Computed values

According to PET-OMAD-S (machine-learned potential), ordered Ga₀.₄Al₀.₆As₀.₈Sb₀.₂ [R3m] has a volume per atom of 24 Å³ per atom.

According to PBEsol, the (100) surface of Si3GeSn2 [Imm2] (8.2 Å film, hydrogen-capped) has an E_vac − E_VBM of 4.5 eV.

At the PBEsol level, a (0001) slab of corundum-type Ga₂O₃ (d_slab = 4.5 Å) shows an electron affinity (EA) of 3.8 eV. Experiment gives Ga2O3 (β) an electron affinity of 4 eV (bulk).

At the PBE+D4 level, ordered HgTe₀.₅Se₀.₅ [P4̄m2] shows a bulk modulus of 43 GPa.

At the PBEsol level, a neutral missing W atom (site 1 of 2) in ordered W₀.₇₅Mo₀.₂₅Si₂ [P2/m] (simulation box of 24 atoms) shows a mean outward relaxation of the nearest neighbours around the defect of -0.057 Å and a displacement d_max of the most displaced host atom of 0.081 Å.

At the PBEsol level, a neutral La-on-Ta antisite (site 1 of 2) in Ta₂LuLaO₈ [C2] (simulation box of 24 atoms) shows a mean outward relaxation of the nearest neighbours around the defect of 0.382 Å and a displacement d_max of the most displaced host atom of 0.533 Å.

According to PBEsol, LiNa₅C₆ [Imm2] has a volume per atom of 17 Å³ per atom.

According to PBEsol, a (112̄0) slab of ordered Ga₀.₅In₀.₅As₀.₅Sb₀.₅ [P3m1] (d_slab = 8.6 Å) has an E_vac − E_VBM of 4.9 eV.

According to PET-OMAD-S (machine-learned potential), In₄B₂As₅P [P1] has a volume per atom of 22 Å³ per atom.

According to EAM (force field), Ni₃PtPd₂Co₃Fe₃ [Pm] (remark: doubtful: the cell and its end members may not have kept one structure) has a FeCoPtNi–FeCoPdNi mixing energy (Pm endmembers as reference) of 8.894 meV per atom.

According to PET-OMAD-S+D3(BJ) (machine-learned potential), a free-standing 2D crystal of SnSSe [P3m1] (layer count 5) has an energy of cleavage of 0.6 J/m^2.

At the r2SCAN+rVV10 level, Cd₅MgS₆ [P31m] (remark: doubtful: it includes the strain energy of another functional's geometry) shows a CdS–MgS mixing energy (P63mc endmembers as reference) of 0.729 meV per atom.

According to PBE, the (100) surface of Co2NiSi6 [I4/mmm] (5.6 Å film) (remark: doubtful: it includes the strain energy of another functional's geometry) has a surface energy σ of 1.6 J/m^2.

At the PBE+D3(BJ) level, Pt₂SnHfS₈ [C2/m] shows a volume per atom of 20 Å³ per atom.

At the revPBE level, a sheet of GeTe shows a harmonic mean of the directional hole effective masses of 0.134 m₀.

According to HSE06@PBE, a (112̄0) slab of ordered Mg₀.₅Cd₀.₅S [P3m1] (d_slab = 12.2 Å) has an E_vac − E_VBM of 6.9 eV.

According to PBE, a (112̄0) slab of Nb₃CN₂ [P6̄m2] (d_slab = 6.0 Å) has a mean nearest-neighbour distance of 2.111 Å, a film thickness (nucleus to nucleus) of 4.306 Å and a shortest interatomic distance of 2.032 Å.

At the WC level, D03 Fe₃Si shows a total magnetic moment per atom of 1.2 Bohr magnetons per atom. When Fe3Si (Fm-3m) is measured, the saturation moment per atom is 1.2 μB (saturation magnetization).

At the r2SCAN+rVV10 level, the (001) surface of rock-salt TiC [Fm-3m] (8.6 Å film) (remark: doubtful: it includes the strain energy of another functional's geometry) shows a surface energy σ of 2.1 J/m^2. In the lab, TiC (Fm-3m) shows a mean surface energy of 1.19 J/m² (face).

According to LDA, an In substitutional in hcp Ag (2.78% In substitution) has a DOS within ~0.4 eV of EF of 0.310 states/eV per atom.

At the revPBE level, Sn incorporated on the In sublattice in ordered InGa₀.₅Al₀.₅O₃ [P6̄m2] (on 1 of 6 sublattice sites) shows a theoretical maximum gap around the Fermi energy of 1.434 eV and a theoretical energy gap between occupied and unoccupied states of 0.000 eV.

According to PBE, ordered In₀.₅GaAl₀.₅O₃ [P1] has a volume per atom of 11 Å³ per atom.

According to PBE, VTaTe₈ [P422] has a total magnetic moment per atom of 0.1 Bohr magnetons per atom.

According to PBE, TiBa₂O₄ [I4/mmm] has a volume per atom of 16 Å³ per atom. Experiment gives TiBa2O4 (P21/c) a volume of 17.65 Å³/atom (diffraction).